Simulation summary

| compound | symmetry | system | lab value | method | remark | computed smallest direct gap [eV] |
|---|---|---|---|---|---|---|
| Al5PAs3Sb | Cm | (010) surface, 4.1 Å film | - | LDA | - | 1.952 |
| MgZnO2 | R3m | (11-20) surface, 9.7 Å film | MgZnO2 (alloy, P63mc): band gap = 4.5 eV (film) | HSE06@PBE | - | 3.730 |
| Ga2Al2SiO8 | C2/m | (001) surface, 7.5 Å film | - | PBE0 | - | 4.000 |
| MgO | Fm-3m | (001) surface, 8.3 Å film | bulk MgO (Fm-3m): band gap = 7.8 eV (direct) | HSE06@PBE | - | 5.198 |
| ordered In₀.₅Al₀.₅P | Pmc2₁, orthorhombic | - | In0.5Al0.5P (zincblende random alloy, F-43m): smallest direct gap = 2.6 eV (film, low-temperature optical absorption) | HSE03 | - | 2.290 |
| (010)-oriented ordered In₀.₇₅Al₀.₂₅As surface | Cm, monoclinic | 4.2-Å-thick slab | - | HSE06@PBE | - | 2.349 |
| orthorhombic tridymite (SiO₂) | C222₁, orthorhombic | - | SiO2 (P42/mnm): optical gap = 8.75 eV (single crystal, 290 K, optical absorption threshold) | HSE06@PBE | - | 7.293 |
| ordered Zr₀.₅Ti₀.₅NCl | P2/m, monoclinic | ultrathin sheet, 1-layer | - | LDA+U | - | 1.650 |
| CuP₂ | P2₁/c, monoclinic | - | - | r²SCAN | - | 1.016 |
| (110)-oriented ordered Hf₀.₅Zr₀.₅O₂ surface | I4₁/a, tetragonal | 3.6-Å-thick slab | - | HSE03 | - | 5.068 |
| delafossite CuInO₂ | - | - | - | PBE+D3 | doubtful: the gap is so narrow that the bands may be crossed or inverted | 0.608 |
| (110)-oriented half-Heusler YPtSb surface | - | 13.8-Å-thick slab | bulk YPtSb (F-43m): band gap = 0.16 eV (high-temperature resistivity) | HSE06 | - | 0.202 |
| 2H-WSSe | - | ultrathin sheet, 3 layers thick | WSSe (alloy, P63/mmc): optical gap = 1.77 eV (1 layer, micro-photoluminescence peak) | LDA | - | 0.506 |
| In₃PAsSb | Imm2, orthorhombic | - | - | r²SCAN | doubtful: the gap is so narrow that the bands may be crossed or inverted | 0.087 |
| ScGaN2 | P3m1 | (11-20) surface, 5.0 Å film | - | PBE | - | 1.676 |
| MoSeTe | P3̄m1, trigonal | ultrathin sheet, 3 layers thick | - | HSE06@PBE | - | 1.802 |